Calculated properties

According to r²SCAN, Li$_{2}$PdH$_{2}$ in I4/mmm has a V/N of 9.8 Å³ per atom. According to r2SCAN+U, BaLa$_{2}$Cu$_{2}$O$_{6}$ in I4/mmm has a V/N of 14.1 Å³ per atom. At the r2SCAN+rVV10 level, Tm$_{2}$GeTe in R$\bar{3}$m shows a V/N of 26.0 Å³ per atom. At the r²SCAN level, AlTi$_{2}$O$_{5}$ in Cmcm shows a V/N of 10.8 Å³ per atom. At the revTPSS level, CaCuGa4 in Cmcm shows a V/N of 17.4 Å³ per atom. According to r2SCANh, cubic BaSnO3 in Pm-3m has a V/N of 14.0 Å³ per atom. As measured, it has a volume of 13.87 Å³/atom (diffraction). According to r²SCAN, ZnRh5Sc2B2 in P4/mbm, #127 has a V/N of 13.1 Å³ per atom. At the r²SCAN level, Ni$_{2}$ZnSi$_{2}$ in P$\bar{3}$m1 shows a V/N of 12.5 Å³ per atom. At the r²SCAN level, GaPd2Pr in Pnma, #62 shows a V/N of 19.4 Å³ per atom. According to r²SCAN, MnGa$_{2}$ in P4/mmm has a V/N of 16.3 Å³ per atom. At the r²SCAN level, Ta$_{8}$Mo in I4/mmm shows a V/N of 17.7 Å³ per atom. According to r²SCAN, Nb$_{2}$Cr$_{2}$C$_{3}$ in C2/m has a V/N of 10.9 Å³ per atom. According to r²SCAN, hawleyite (CdS) has a V/N of 25.3 Å³ per atom. Measurements on CdS (F-43m) find a volume of 24.81 Å³/atom (diffraction). According to r²SCAN, Mn$_{2}$VO$_{5}$ in C2/c has a V/N of 12.2 Å³ per atom. According to r²SCAN, C in Fd-3m has a V/N of 5.6 Å³ per atom. In experiments on it, the volume is 5.67 Å³/atom (323 K, diffraction). At the r²SCAN level, TiMoB in Cmcm shows a V/N of 12.2 Å³ per atom.